| Crystal | Space group | System | Method | Result | observed |
|---|---|---|---|---|---|
| ZnSbI | C2/c | - | HSE06+D3(BJ) | theoretical maximum bandgap in the neighbourhood of the Fermi energy 1.179 eV; theoretical E_LUMO − E_HOMO 1.179 eV | - |
| antifluorite Li₂O | - | Sb on the Li site, 1 in 16 | BEEF-vdW | theoretical maximum bandgap in the neighbourhood of the Fermi energy 1.451 eV; theoretical E_LUMO − E_HOMO 1.451 eV | undoped Li2O (Fm-3m): band gap 8.0 eV (single crystal) |
| SnGeSi₆ | Pmm2 | - | M08-HX | theoretical maximum bandgap in the neighbourhood of the Fermi energy 2.779 eV; theoretical E_LUMO − E_HOMO 2.779 eV | - |
| CdI2-type NiO₂ | - | Cd on the Ni site, 11.1% Cd | HSE06+D3(BJ) | theoretical maximum bandgap in the neighbourhood of the Fermi energy 0.857 eV; theoretical E_LUMO − E_HOMO 0.857 eV; total spin magnetic moment of the cell 2 μ_B; largest local spin magnetic moment μ_spin 0.332 μ_B | - |
| Y3GaS6 | Cmc21 | - | DD-RSH-CAM | theoretical maximum bandgap in the neighbourhood of the Fermi energy 3.509 eV; theoretical E_LUMO − E_HOMO 3.509 eV | band gap 2.88 eV (powder, optical absorption edge) |
| CdHg₂S₂Se | C2 | neutral Se vacancy defect, 24-atom cell | HSE06+D3(BJ) | theoretical maximum bandgap in the neighbourhood of the Fermi energy 2.204 eV; theoretical E_LUMO − E_HOMO 2.204 eV | - |
| LaGaSe₂ | Pm | - | M08-HX | theoretical maximum bandgap in the neighbourhood of the Fermi energy 2.850 eV; theoretical E_LUMO − E_HOMO 2.850 eV | - |
| K2PdS2 | Immm | Cu substituting for Pd, 1 in 7 | DD-RSH-CAM | theoretical maximum bandgap in the neighbourhood of the Fermi energy 2.853 eV; theoretical E_LUMO − E_HOMO 2.853 eV; total spin magnetic moment of the cell 1 μ_B; largest local spin magnetic moment μ_spin 0.721 μ_B | - |
| Sn₅S₆Se₄ | P3̄m1 | - | r2SCAN+rVV10 | theoretical maximum bandgap in the neighbourhood of the Fermi energy 0.798 eV; theoretical E_LUMO − E_HOMO 0.798 eV | SnS1.2Se0.8 (alloy, P-3m1): band gap 1.71 eV (300 K, piezoreflectance) |
| Re₂S₃Te | P1̄ | Cl on the S site (site 2 of 3), 1 in 18 | DD-RSH-CAM | theoretical maximum bandgap in the neighbourhood of the Fermi energy 1.051 eV; theoretical E_LUMO − E_HOMO 1.051 eV; total spin magnetic moment of the cell 1 μ_B; largest local spin magnetic moment μ_spin 0.677 μ_B | - |
| CaInAlS4 | Cmcm | - | HSE | theoretical maximum bandgap in the neighbourhood of the Fermi energy 2.545 eV; theoretical E_LUMO − E_HOMO 2.545 eV | - |
| RbScTl₂I₆ | R3 | - | BLYP | theoretical maximum bandgap in the neighbourhood of the Fermi energy 2.258 eV; theoretical E_LUMO − E_HOMO 2.258 eV | - |
| M-YNbO₄ | - | Bi on the Y site, 1 in 4 | optB88-vdW | theoretical maximum bandgap in the neighbourhood of the Fermi energy 3.138 eV; theoretical E_LUMO − E_HOMO 3.138 eV | undoped YNbO4 (monoclinic fergusonite, C2/c): band gap 4.55 eV (powder, UV-vis diffuse reflectance) |
| Rb₃LuF₆ | C2/m | Cl on the F site (3-fold site), 1 in 18 | HSE | theoretical maximum bandgap in the neighbourhood of the Fermi energy 6.996 eV; theoretical E_LUMO − E_HOMO 6.996 eV | - |
| Ga₃Al₂P₂As₃ | C2 | Ge on the Ga site (next to 2 As and 2 P), 8.33% Ge | TASK | theoretical maximum bandgap in the neighbourhood of the Fermi energy 1.944 eV; theoretical E_LUMO − E_HOMO 0.000 eV | - |
| Rb₂HfF₆ | P3̄m1 | - | HSE | theoretical maximum bandgap in the neighbourhood of the Fermi energy 9.398 eV; theoretical E_LUMO − E_HOMO 9.398 eV | - |